With r2SCAN, we obtain for Sc6Zr2N (C2/c) a volume per atom of 21.7 Å3/atom.

With r2SCAN, we obtain for As2Rb5Sb2 (C2/m) a spin polarization of the current (negative for minority spin) of 0.00 %, a smallest unscreened plasma frequency for any polarisation direction of 0.28 eV, a largest plasma energy ħω_p along any direction of 1.71 eV, a ρ × λ of 115.3 10⁻¹⁶ Ω m², a ρλ figure of merit along the optimum axis of 44.4 10⁻¹⁶ Ω m² and a root-mean-square band velocity at E_F of 2.57 10⁵ m/s.

With r2SCAN, with independent particles, we obtain for Fe3CoGa (Cm) an imaginary part of the film's refractive index at 248 nm of 2.02 and a real part of the film's complex refractive index at 248 nm of 1.55.

Calculations on GaRh2Ta (Fm-3m) with PBEsol yield a volume per atom of 14.7 Å3/atom.

With r2SCAN+U, we obtain for Fe11Mn13O32 (P-1) a calculated min. direct gap of 0.65 eV.

With Boltzmann equation in r2SCAN+rVV10, with Hg's mass set to 9, we obtain for Hg2BeTe3 (Cc) (temperature: 300, mass of: Hg, mass: 9.0) a coherence fraction κ_C/(κ_P + κ_C) at room temperature from r2SCAN BTE calculations with one element's mass modified of 9.00 %, a r2SCAN BTE 4ph share of heat-carrying phonon scattering at room temperature with mass substitution on one element of 24.0 %, a phonon mean free path at 50% cumulative lattice thermal conductivity at room temperature (BTE, r2SCAN, one element's mass changed) of 58.8 nm, a r2SCAN phonon thermal conductivity in the a direction at room temperature from Boltzmann transport theory with one element's mass artificially altered of 2.50 W m⁻¹ K⁻¹, a b-direction κ_ph at room temperature from the Peierls–Boltzmann equation at the r²SCAN level, with one element assigned a different atomic mass of 2.14 W m⁻¹ K⁻¹ and a phonon thermal conductivity in the c direction at room temperature from the BTE with r2SCAN force constants and one element assigned a different mass of 2.22 W m⁻¹ K⁻¹.

With r2SCANh, we obtain for Bi2SiO5 (Cmc21) a static ε_r of 35.4. In the lab, it shows a static permittivity of 30 (orthorhombic).

Calculations on In4Ni4Sr3 (I-43m) with r2SCAN yield a K_0 of 66 GPa.

Calculations on Ba(IO3)2 (C2/c) with r2SCAN yield an E_f of -1.14 eV per atom. When Ba(IO3)2 (C2/c) is measured, the formation enthalpy is -1027 kJ/mol (compiled standard thermochemical table).

With HSE06, we obtain for CaO4Tm2 (Fd-3m) (remark: 4f levels left out) a calculated min. direct gap of 5.81 eV.

Calculations on ordered Hf0.5Zr0.5C (R-3m) (spin-orbit: if heavy) with the bands' velocities (r2SCAN, with PBEsol's spin-orbit correction) yield a ħω_p (r²SCAN) of 3.29 eV.

With evGW0 from r2SCAN, we obtain for indium monophosphide (InP) a minimum direct band gap (evGW0) of 1.51 eV. Measurements on it find a band gap of 1.3 eV (sphalerite).